DFT results

According to r2SCAN meta-GGA, La2Cu4ZnSi3 (P-4m2) has an average volume per atom of 17 Å³ per atom. According to r2SCAN meta-GGA, Pd6ZnAl5 (Immm, No. 71) has an average volume per atom of 14 Å³ per atom. At the r2SCAN meta-GGA level, Pd2AsO4 (P-1, No. 2) shows an average volume per atom of 13 Å³ per atom. According to r²SCAN+rVV10, LiTl2BiBr6 (P21/c) has an average volume per atom of 31 Å³ per atom. According to r²SCAN+rVV10, TlTaOI4 (C2) has an average volume per atom of 32 Å³ per atom. According to r2SCAN meta-GGA, Y2Ni4GeP3 (P-4m2, No. 115) has an average volume per atom of 14 Å³ per atom. At the r2SCAN meta-GGA level, ScAg4In (P6/mmm, No. 191) shows an average volume per atom of 19 Å³ per atom. At the r2SCAN meta-GGA level, BaIr2As2 (C2/c, No. 15) shows an average volume per atom of 22 Å³ per atom. According to r2SCAN meta-GGA, Ra3HgGe2O8 (P-3m1, No. 164) has an average volume per atom of 17 Å³ per atom. At the r2SCAN meta-GGA level, La4Ir3Cu (Pmm2) shows an average volume per atom of 24 Å³ per atom. At the r2SCAN meta-GGA level, Pd13In9 (C2/m, No. 12) shows an average volume per atom of 17 Å³ per atom. According to r2SCAN meta-GGA, EuRh2Ga8 (Pbam, No. 55) has an average volume per atom of 17 Å³ per atom. According to r2SCAN meta-GGA, Nb2MoRh9 (P4/mmm, No. 123) has an average volume per atom of 14 Å³ per atom. At the r²SCAN+rVV10 level, KNa2Ag2Br5 (C2/m, No. 12) shows an average volume per atom of 26 Å³ per atom. At the r2SCAN meta-GGA level, Sc6GaP2Se3 (C2/m, No. 12) shows an average volume per atom of 20 Å³ per atom. At the r2SCAN meta-GGA level, SrNiIrGe2 (I-4m2, No. 119) shows an average volume per atom of 19 Å³ per atom. At the r2SCAN meta-GGA level, BaRu4Sn6 (I-42m, No. 121) shows an average volume per atom of 22 Å³ per atom. According to r2SCAN meta-GGA, CeAl2 (cerium dialuminide) (Fd-3m, No. 227) has an average volume per atom of 21 Å³ per atom. Experiment gives it a volume of 21.74 Å³/atom (diffraction). At the r2SCAN meta-GGA level, LaP5O14 (lanthanum pentaphosphate) (P1, No. 1) shows an average volume per atom of 14 Å³ per atom. According to r2SCAN meta-GGA, Sc2Ir5Si3 (Cmc21) has an average volume per atom of 15 Å³ per atom. At the r²SCAN+U level, ZnFeGeO4 (P4122, No. 91) shows an average volume per atom of 11 Å³ per atom. At the r²SCAN+rVV10 level, Tl2Mg2USe6 (C2/m, No. 12) shows an average volume per atom of 28 Å³ per atom. According to r2SCAN meta-GGA, La2Ni5Si3 (Ibam, No. 72) has an average volume per atom of 16 Å³ per atom. At the r2SCAN meta-GGA level, LaNiSn (Pnma, No. 62) shows an average volume per atom of 22 Å³ per atom. According to r2SCAN meta-GGA, Cs2KPbF8 (P2/m, No. 10) has an average volume per atom of 21 Å³ per atom. At the r²SCAN+U level, Cs2Mg3NpF12 (R-3m) shows an average volume per atom of 16 Å³ per atom. At the r2SCAN meta-GGA level, BaCu3Se3 (Pm-3n, No. 223) shows an average volume per atom of 22 Å³ per atom. According to r²SCAN+rVV10, Cs2KCmI6 (Fm-3m) has an average volume per atom of 50 Å³ per atom. At the r²SCAN+U level, FrMo2O6 (Fd-3m, No. 227) shows an average volume per atom of 15 Å³ per atom. According to r2SCAN meta-GGA, palmierite-type lead orthovanadate has an average volume per atom of 15 Å³ per atom. Experimentally, it has a volume of 16.27 Å³/atom (diffraction). At the r2SCAN meta-GGA level, Cu5In2S7 (C2, No. 5) shows an average volume per atom of 19 Å³ per atom. At the r2SCAN meta-GGA level, La2Zn2N3 (C2/m) shows an average volume per atom of 15 Å³ per atom.